Simulation summary

6H-BaFeO3 (P6_3/mmc, No. 194), iridium-for-iron substitution (site 1 of 2), on 1 of 6 sublattice sites by mBEEF (remark: doubtful: it includes the strain energy of another functional's geometry) -> substitution energy 2.6 eV
CrGaB2O6 (R-3), neutral B vacancy, 40-atom cell by GW (G0W0@r2SCAN) -> calculated HOMO-LUMO gap 1.679 eV
Al2CO(110) surface (I-42d, No. 122), 4.7 Å thick by rVV10 -> E_vac − E_VBM 4.9 eV
Sc2InAlN4 (P4mm), Ca substituting for Sc (site 2 of 2), 1 in 8 by HSE06 -> calculated largest E_g near the Fermi energy 1.557 eV, calculated HOMO-LUMO gap 0.000 eV
ZnPo(110) surface (F-43m, No. 216), 20.0 Å thick by PBEsol -> surface energy σ 0.3 J/m²
Nb2MoN3 (P-6m2), neutral Mo-on-Nb antisite (site 2 of 3), 48-atom cell by r²SCAN -> density of electronic states g(E) within roughly 0.4 eV on either side of the Fermi level 0.436 states/eV per atom
Ti3In (I4/mmm, No. 139) by PBEsol -> mean atomic volume 17 Å^3/atom
Mg4IrPtAl2 (P-6m2), (11-20) surface, 4.3 Å film by SG4 -> work function φ 3.7 eV
Pb4SnSe2Te3 (C2/m, No. 12), bismuth-for-tellurium substitution (site 2 of 2), on 1 of 9 sublattice sites by r²SCAN (remark: doubtful: the cells may differ in a second way, such as a distortion that only some of them made, so their differences needn't come from the stated change) -> a-axis length 7.935 Å, unit-cell parameter b 4.477 Å, cell parameter along the c axis 18.40 Å, average nearest-neighbor distance at the 6-coordinate dopant site 3.202 Å, change in cell volume per atom 0.721 %
Mg5Pd (P31m, No. 157), platinum-for-palladium substitution, on 1 of 12 sublattice sites by PBEsol -> density of electronic states g(E) within roughly 0.4 eV on either side of the Fermi level 0.384 states/eV per atom
Ti5P3 (P6_3/mcm, No. 193), neutral vacant phosphorus site, 32 atoms per supercell by HSE06 -> density of electronic states g(E) within roughly 0.4 eV on either side of the Fermi level 0.570 states/eV per atom
Ga2V2O7 (C2/m, No. 12) by HISS -> net spin moment 0.2 μB/atom
Y2H2ClI3 (P3m1, No. 156), neutral vacant yttrium site (site 1 of 2), pure-element reservoirs, 32-atom supercell by PET-OMat-S+D3(BJ) (machine-learned potential) -> formation energy 8.3 eV
LaVO4 (P21/c), Rh substituting for V, 1 in 4 by PBEsol (remark: doubtful) -> calculated largest E_g near the Fermi energy 0.947 eV [lab value: undoped LaVO4 (monoclinic monazite, P21/c): band gap = 3.5 eV (powder)]
SrNi4P2(001) surface (P4_2/mnm, No. 136), 8.7 Å thick by vdW-DF3-opt2 -> calculated electronic band gap 0.0 eV
La2Ni3IrSn4 (C222, No. 21), gallium-for-tin substitution (site 2 of 3), on 1 of 12 sublattice sites by HSE06 -> density of electronic states g(E) within roughly 0.4 eV on either side of the Fermi level 0.504 states/eV per atom
TlHgInBr6 (P312, No. 149) by SOGGA11 (remark: doubtful: it relaxed to a cell whose proportions differ from the given one's by over 8%) -> mean atomic volume 47 Å^3/atom
V3Al2C (P4132), N substituting for C, 1 in 4 by optB86b-vdW (remark: doubtful: it includes the strain energy of another functional's geometry) -> substitution energy -1.7 eV
Cs2K2CdAsP (R3m, No. 160) by mBEEF -> formation energy -0.5 eV/atom
Ga3NAsSb(100) surface (Imm2, No. 44), 7.5 Å thick by HSE06 -> calculated electronic band gap 0.0 eV
FeB-type TiSi, silver-for-silicon substitution, on 1 of 16 sublattice sites by r2SCAN+SOC -> density of electronic states g(E) within roughly 0.4 eV on either side of the Fermi level 0.478 states/eV per atom
TaV2Si6 (C222, No. 21), neutral vacant tantalum site, pure-element reservoirs, 36-atom supercell by MACE-MPA-0 (machine-learned potential) -> formation energy 3.3 eV
TiIrGe (Pnma) by PET-OMat-S (machine-learned potential) -> mean atomic volume 16 Å^3/atom
CaIrP, thin (100)-oriented layer, around 8 Å in thickness, indices relative to the ordered structure's axes, outermost Ca exchanged for La by PBEsol -> work function φ 3.0 eV
Ta4Mo, thin (001)-oriented layer, film thickness ~8 Å, {100}-oriented with respect to the parent cubic axes, Zr in place of the outermost Ta by PBEsol -> calculated electronic band gap 0.0 eV
YRhPt (Imma), neutral Rh-on-Pt antisite, 36-atom cell by r²SCAN -> density of electronic states g(E) within roughly 0.4 eV on either side of the Fermi level 0.700 states/eV per atom
Ti2IrGe2 (P4/mnc), (101) surface, 9.6 Å film by HSE06 -> calculated electronic band gap 0.0 eV
YLuO3 (R3c), (11-20) surface, 5.7 Å film by r²SCAN -> E_vac − E_VBM 5.7 eV
ScF3 (Pm-3m, No. 221), hydrogen-for-fluorine substitution, on 1 of 24 sublattice sites by vdW-DF2 -> substitution energy 5.1 eV
Ba2LaNbO6 (C2/m), In substituting for Nb, 1 in 4 by HSE06 (remark: doubtful: a hybrid seldom loses a moment, so this one has probably kept a false state from its start) -> calculated largest E_g near the Fermi energy 4.217 eV, calculated HOMO-LUMO gap 0.000 eV, total spin moment m_s of the cell 0.000 μB, largest atomic spin magnetic moment 0.000 μB
Sr2TiGaO6 (Fm-3m, No. 225), neutral vacant strontium site, pure-element reservoirs, 30-atom supercell by r²SCAN -> formation energy 10.3 eV
In5Ga3Se8 (P3m1) by SOGGA11 -> calculated largest E_g near the Fermi energy 1.000 eV, calculated HOMO-LUMO gap 1.000 eV